{"formula": "yttrium manganese oxide YMn7O12", "sg": "Im-3, no. 204", "xc": "r2SCAN+U", "maximum local moment m_max [μ_B]": 3.51, "μ_0M_s [T]": 1.59, "spin polarization ratio at the Fermi energy (absolute value) [%]": 100, "E(lowest non-FM order) − E(FM) [meV per magnetic atom]": 56}
{"formula": "iron cobalt silicide FeCoSi", "sg": "Pnma, no. 62", "xc": "r²SCAN", "maximum local moment m_max [μ_B]": 2.60, "μ_0M_s [T]": 1.20, "spin polarization ratio at the Fermi energy (absolute value) [%]": 45}
{"formula": "iron sulfide FeS", "sg": "P321, no. 150", "xc": "HSE", "maximum local moment m_max [μ_B]": 3.49, "μ_0M_s [T]": 0.00, "E(lowest non-FM order) − E(FM) [meV per magnetic atom]": -125, "experiment": "FeS (P-62c): ordered moment = 3.21 μB (for Fe)"}
{"formula": "cobalt iron oxide CoFe3O6", "sg": "Cm, no. 8", "xc": "r²SCAN", "maximum local moment m_max [μ_B]": 3.70, "μ_0M_s [T]": 0.11, "E(lowest non-FM order) − E(FM) [meV per magnetic atom]": -398}
{"formula": "potassium manganese fluoride K3Mn4F13", "sg": "I4/mmm, no. 139", "xc": "r²SCAN", "maximum local moment m_max [μ_B]": 4.11, "μ_0M_s [T]": 0.00, "E(lowest non-FM order) − E(FM) [meV per magnetic atom]": -20}
{"formula": "thallium molybdenum fluoride TlMoF4", "sg": "C2/c, no. 15", "xc": "r2SCAN+U", "maximum local moment m_max [μ_B]": 1.71, "μ_0M_s [T]": 0.00, "E(lowest non-FM order) − E(FM) [meV per magnetic atom]": -4}
{"formula": "cesium lead vanadium iodide Cs2PbVI6", "sg": "P21/c, no. 14", "xc": "GGA-PBE", "maximum local moment m_max [μ_B]": 2.64, "μ_0M_s [T]": 0.08, "E(lowest non-FM order) − E(FM) [meV per magnetic atom]": 0.5}
{"formula": "Ba2Mn2CuGaP4", "sg": "P-4m2, no. 115", "xc": "r²SCAN", "maximum local moment m_max [μ_B]": 3.66, "μ_0M_s [T]": 0.00, "spin polarization ratio at the Fermi energy (absolute value) [%]": 11}